Calculations on orthorhombic Ti₂NiNaO₆ (space group C222) with PBE+U yield a magnetic moment of 0.3 μB per atom. With GFN1-xTB (tight binding), we obtain for monoclinic FeTi₄S₈ (space group C2/m) (at 10 GPa) (remark: doubtful: it relaxed to a cell whose proportions differ from the given one's by over 8%) a density of states within about 0.4 eV of the Fermi energy of 1.559 states/eV per atom. With GGA-PBE, we obtain for a sheet of SnPtS2Se2 (+1.2% biaxial strain in its plane) (remark: doubtful) an IP of 6.0 eV. With PBE+D3(BJ), we obtain for rhombohedral Al₂NP (space group R3m) an atomic volume of 15 Å3/atom. With GGA-PBE, we obtain for Li2NiFeO4 (space group I-4m2) (remark: doubtful) a density of states within about 0.2 eV of the Fermi energy of 0.522 states/eV per atom and a spin polarization near the Fermi level of -35.73 %. As measured, InP (P63mc) has a band gap of 1.42 eV (nanostructure, 300 K, photoluminescence). With HSE03, we obtain for wurtzite indium monophosphide (space group P6₃mc) ((0001) in-plane biaxial strain of -1%) a calculated smallest valence-to-conduction band gap at the same k-point of 1.413 eV. Calculations on SnGeSeTe (space group Pmn21) (+1.5% biaxial strain in the (010) plane) with rev-vdW-DF2 yield a hole conductivity effective mass (directional harmonic mean) of 0.241 mₑ, a ΔE vs. the undeformed cell of 2.882 meV atom⁻¹ and a mean in-plane stress σ_∥ (positive = tensile) of 1.139 GPa. With GGA-PBE, we obtain for monoclinic Ni₂RuPdGe₂Si₂ (space group Pm) (at 10 GPa) a density of states within about 0.4 eV of the Fermi energy of 0.261 states/eV per atom.